Calculations on Ga5Al3Sb4As4 (space group Amm2) (+3% uniaxial strain along [100]) with B1WC yield a computed bandgap of 0.8 eV.
Calculations on MgHg3O4 (space group I4/mmm) with rev-vdW-DF2 (remark: doubtful: it includes the strain energy of another functional's geometry) yield a formation enthalpy of -0.9 eV/atom.
With r2SCAN, we obtain for Ta₂VN₃ (space group Ima2) a near-Fermi-level density of states (DOS, window half-width ≈ 0.4 eV) of 0.228 states/eV per atom.
With AM05, we obtain for Li₂GeN₂ (space group I4/mmm) a formation enthalpy of -0.2 eV/atom.
With MACE-MPA-0 (machine-learned potential), we obtain for K₂SbBr₅ (space group C2) a lowest zone-center optical phonon frequency (negative if imaginary) of 23.35 cm^-1.
Calculations on CaZr₂Pt₂ (space group I4/mmm) with PBEsol yield a single-crystal elastic constant C33 of 148.8 GPa, a single-crystal elastic constant C44 of 29.91 GPa, a polycrystalline Poisson's ratio ν (Hill average) of 0.357, a vL (polycrystal) of 4.282 km s⁻¹, a vt (polycrystal) of 2.019 km s⁻¹ and a Debye temperature (elastic) of 239.4 K.
With LDA, we obtain for AgHg₂GaTe₄ (space group I4̄2m) (-2.4% biaxial strain in the (001) plane) an E_strain of 5.588 meV atom⁻¹ and a direction-averaged in-plane stress σip (positive for tension) of -1.209 GPa.
With PBEsol, we obtain for Li2CaMgBr6 (space group R3) a static relative permittivity of 9.
Calculations on Y₂Sc₃In₂N₇ (space group R3m) with PBEsol yield a computed bandgap of 0.6 eV.
With PET-OMAD-S (machine-learned potential), we obtain for SrHg₂Sn₂ (space group I4/mmm) a formation enthalpy of -0.4 eV/atom.
Calculations on Cs₂OsO₂F₄ (space group C2/m) with SevenNet-l3i5 (machine-learned potential) yield an average volume per atom of 20 Å³ per atom.
Calculations on BaMgAl (space group I4/mmm) (+2% uniaxial strain along [110]) with r2SCAN+SOC yield an average volume per atom of 32 Å³ per atom.
With TPSS, we obtain for FrCsPb₂F₆ (space group Fm3̄m) (-2.4% biaxial strain in the (111) plane) a computed bandgap of 2.8 eV.
With PBEsol, we obtain for Al₅As₂P₃ (space group R3m) (-0.75% biaxial strain in the (0001) plane) a static relative permittivity of 11.
With PBEsol, we obtain for Ga₅N₄P (space group Imm2) a highest Gamma-point phonon wavenumber of the calculated cell of 648.0 cm^-1.
Calculations on CuAl₄ (space group R3̄m) with LDA yield a near-Fermi-level density of states (DOS, window half-width ≈ 0.2 eV) of 0.377 states/eV per atom.
With PBEsol, we obtain for LaAuGa₆ (space group P4/mmm) (+2% biaxial strain in the (100) plane) a near-Fermi-level density of states (DOS, window half-width ≈ 0.2 eV) of 0.264 states/eV per atom, an E_strain of 4.578 meV atom⁻¹ and a direction-averaged in-plane stress σip (positive for tension) of 1.618 GPa.
Calculations on magnesium indium sulfide (space group P4̄2m) with MS2 yield an average electron effective mass of 0.23 m0.
Calculations on SnAs (space group C2/m) with SCAN+rVV10 yield an average volume per atom of 28 Å³ per atom.
Calculations on Cd3Zn4Se7 (space group R3m) (+2% biaxial strain in the (0001) plane) with GW (G₀W₀@r2SCAN) yield a computed bandgap of 1.6 eV.
With PBEsol, we obtain for magnesium tin nitride (space group I4̄2d) (-2% uniaxial strain along [100]) an E_strain of 1.462 meV atom⁻¹ and a stress along the uniaxial loading direction (positive for tension) of -1.538 GPa.
Calculations on Pb₂SnSSe₂ (space group P3̄m1) (-1% biaxial strain in the (10-10) plane) with HISS yield an average volume per atom of 27 Å³ per atom.
Calculations on Ta₄GaGe (space group I422) with rSCAN yield a near-Fermi-level density of states (DOS, window half-width ≈ 0.4 eV) of 0.535 states/eV per atom.
Calculations on c-boron nitride (+1.2% uniaxial strain along [111]) with r2SCAN yield a unit-cell parameter a of 3.626 Å, a mass density of 3.459 g cm⁻³, an average nearest-neighbour interatomic distance of 1.565 Å, a minimum distance from N to its nearest neighbors of 1.565 Å, a d_max from N to its first coordination shell of 1.583 Å and an average transverse strain of -0.084 %. Experiment gives unstrained BN (cubic, F-43m) a density of 3.48 g/cm³ (theoretical full density). Experiment gives unstrained BN (zincblende, F-43m) a = 3.616 Å (X-ray powder diffraction).
Calculations on BSe (space group R-3m) (at 0.5 GPa) with rev-vdW-DF2 yield an average volume per atom of 16 Å³ per atom.
Calculations on MoWPt₈ (space group P4/m) with MACE-MPA-0 (machine-learned potential) yield a formation enthalpy of -0.3 eV/atom.
Calculations on rock-salt TaC (space group Fm-3m) (-1.5% uniaxial strain along [111]) with N12 (remark: without LO-TO splitting) yield a top zone-centre optical mode of 602 cm^-1.
With r2SCAN, we obtain for GaAlP2 (space group C2/m) (at 0.5 GPa) a d_max from Ga to its first coordination shell of 2.508 Å and a relative change in volume ΔV/V0 of -0.611 %.
Calculations on NaCN (space group Pnma) with r2SCAN+D4 yield a static relative permittivity of 3. Experiment gives NaCN (Fm-3m) a static permittivity of 7.55.
Calculations on InGa₆N₇ (space group R3m) with revPBE0+SOC yield a computed lowest direct band-gap energy E_dir of 2.585 eV.
Calculations on Mg₂ZnC₃N₆ (space group C2/m) with PET-OMat-S (machine-learned potential) yield a bulk elastic modulus of 93 GPa.
With PBEsol, we obtain for NaBiS2 (space group Pm) a bulk elastic modulus of 38 GPa.